Calculations on B2 CaPd with r2SCAN (remark: doubtful: it includes the strain energy of another functional's geometry) yield an E_f of -0.7 eV per atom. With PBE, we obtain for Cu5S4Se [#160] an E_f of -0.2 eV per atom. Calculations on Ga2AsBi [#156] with PBEsol yield an E_f of -0.1 eV per atom. Calculations on Ti3Hf3N8 [#44] with r2SCAN yield an E_f of -1.7 eV per atom. Calculations on BaSrTiSnO6 [#82] with PBEsol yield an E_f of -2.8 eV per atom. Calculations on NiZr [#221] with PBE yield an E_f of -0.4 eV per atom. Experiment gives NiZr (Cmcm) a formation enthalpy of -97.1 kJ/mol (powder, calorimetry). With SCAN, we obtain for Sr2HfTiO6 [#25] (remark: doubtful: it includes the strain energy of another functional's geometry) an E_f of -3.6 eV per atom. Calculations on Si2GeO6 [C222] with WC yield an E_f of -2.3 eV per atom. With PBEsol, we obtain for Au3CuNi2Sn2 [Amm2] an E_f of 0.0 eV per atom. With revTPSS, we obtain for WSeTe [#164] (P-3m1 ordered phase, 25% dissimilar pairs) (remark: doubtful: it includes the strain energy of another functional's geometry) an E_f of -0.3 eV per atom. Calculations on LiCNi3 [#221] with PBE yield an E_f of -0.1 eV per atom. With PBE+U, we obtain for BaCr2P4O14 [P-1] an E_f of -2.8 eV per atom. With PET-OMat-S (machine-learned potential), we obtain for PbZnSeTe [Fmmm] an E_f of -0.1 eV per atom. With PBEsol, we obtain for SrTaP2Cl [#46] an E_f of -1.0 eV per atom. Calculations on wurtzite SiGe [P63mc] with LDA yield an E_f of 0.0 eV per atom. Calculations on As4SeS [#164] with PBE+D3(BJ) (remark: doubtful: it relaxed to a cell whose proportions differ from the given one's by over 8%) yield an E_f of 0.0 eV per atom.